Computed values

According to PET-MAD-S 1.6 (machine-learned potential), BaAg2As2 (space group I4/mmm) (-0.8% uniaxial strain along [001]) has a V/N of 23.4 Å^3/atom. Experimentally, unstrained BaAg2As2 (I4/mmm) has a volume of 23.02 Å³/atom (295 K, diffraction).

According to MN15-L, Li4CdN2 (space group C2/m) (+2.4% biaxial strain in the (0001) plane, other dimensions held) (remark: doubtful) has an imaginary part of the refractive index at 589 nm of 0.370.

According to PBEsol+DMFT, RhC6N6H3 (space group P-31m) has a largest local d moment surviving at long times in the paramagnet of 0.044 μ_B and a largest instantaneous d-shell moment m_inst of 1.214 μ_B.

According to r2SCAN meta-GGA, barium titanium lead oxide (BaTi₂PbO₆) (space group P4/mmm, tetragonal) has a formation energy per atom of -3.01 eV atom⁻¹.

At the PET-OMat-S (machine-learned potential) level, Zr₃TaC₂N₂ (space group R3̄m, rhombohedral) (+1% biaxial strain in the (0001) plane) shows a V/N of 12.3 Å^3/atom.

At the r2SCAN meta-GGA level, Co5Ni7 (space group Cmmm) shows a formation energy per atom of -0.01 eV atom⁻¹.

At the RPA@r2SCAN level, rutile-type PdF₂ (space group P4₂/mnm, tetragonal) (started as rutile) shows a formation energy per atom of -1.05 eV atom⁻¹. When PdF2 (P42/mnm) is measured, the formation enthalpy is -495 kJ/mol (at 298 K, by solution calorimetry).

According to SevenNet-l3i5 (machine-learned potential), the Ti-Co compound Ti₃Co₄ (space group I4/mmm, tetragonal) (remark: doubtful: it relaxed to a cell whose proportions differ from the given one's by over 8%; without LO-TO splitting) has an ω_max(Γ) of 275 1/cm.

At the EAM (force field) level, Ti2FeCo2 (space group Immm) (+1% uniaxial strain along [001]) shows a V/N of 14.2 Å^3/atom.

At the r2SCAN+D3(BJ) level, C₁₀Br₈N₂ (space group P2₁/c, monoclinic) (at 3 GPa) shows a lowest zone-center optical phonon frequency (negative if imaginary) of 26.93 1/cm.

According to HSE06 hybrid DFT, the Co-Ag-Rh compound Co₂Ag₂Rh₃ (space group Cm, monoclinic) (remark: doubtful: the cell isn't fully relaxed) has a calculated band-gap energy of 0.00 eV.

According to DFT (PBEsol), Zn₃P₂O₈ (space group P1̄, triclinic) (-1.5% uniaxial strain along [010]) has a hole effective mass mh* harmonically averaged over directions of 1.725 mₑ, a total energy per atom referenced to zero strain of 0.537 meV atom⁻¹ and an axial stress under uniaxial loading (tensile positive) of -1.020 GPa.

According to DFT-LDA, the Ni-Zn-Cu compound NiZn₂Cu₄ (space group R3m, rhombohedral) has an electronic DOS in a window of about ±0.2 eV centered on the Fermi energy of 0.438 states/eV per atom.

At the DFT (PBEsol) level, strontium cadmium fluoride (SrCdF₄) (space group I4₁/a, tetragonal) (on the lattice of SrZnF4) shows a calculated band-gap energy of 4.25 eV.

At the rMS-RPBEl level, the Pt-Co-Pd compound PtCo₂Pd (space group P3m1, trigonal) (on the lattice of FeCo2Pd) shows an electronic DOS in a window of about ±0.2 eV centered on the Fermi energy of 0.719 states/eV per atom, a Fermi velocity averaged over the Fermi surface of 4.350 10⁵ m/s, a spin polarization near EF of -51.25 % and a highest spin moment of any atom of 1.905 μ_B.

At the DFT (PBEsol) level, ordered AlP₀.₅As₀.₅ (space group P4/mmm, tetragonal) shows a formation energy per atom of -0.28 eV atom⁻¹.

According to r2SCAN meta-GGA, MgPb3SnSe5 (space group R3m) has a formation energy per atom of -0.75 eV atom⁻¹.

According to DFT (PBEsol), titanium cobalt germanide (Ti₂Co₃Ge) (space group P6₃/mmc, hexagonal) has a K0 of 213 GPa.

According to rVV10, C₆H₈Cl₂N₂Pd (space group P2/c, monoclinic) has a hole effective mass mh* harmonically averaged over directions of 1.136 mₑ.

At the HSE12 level, ordered Ga₀.₆₂₅Al₀.₃₇₅Se₀.₆₂₅S₀.₃₇₅ (space group P3m1, trigonal) (at 6 GPa) shows a calculated smallest valence-to-conduction band gap at the same k-point of 2.849 eV.

According to r2SCAN+D3(BJ), the Ba-Hg-Bi compound BaHg₂Bi₄ (space group Cmmm, orthorhombic) (remark: doubtful) has an electronic DOS in a window of about ±0.2 eV centered on the Fermi energy of 0.455 states/eV per atom.

According to DFT-LDA, NbTiSe4 (space group Cmmm) has an electronic DOS in a window of about ±0.2 eV centered on the Fermi energy of 0.543 states/eV per atom.

At the r2SCAN meta-GGA level, barium cobalt nickel oxide (BaCoNi₃O₈) (space group R3̄m, rhombohedral) (on the lattice of CaCoNi3O8) shows a magnetization M of 0.08 Bohr magnetons per atom.

At the DFT (PBEsol) level, ordered ZnS₀.₂₅Se₀.₅Te₀.₂₅ (space group I4̄2m, tetragonal) (remark: without LO-TO splitting) shows an ω_max(Γ) of 296 1/cm.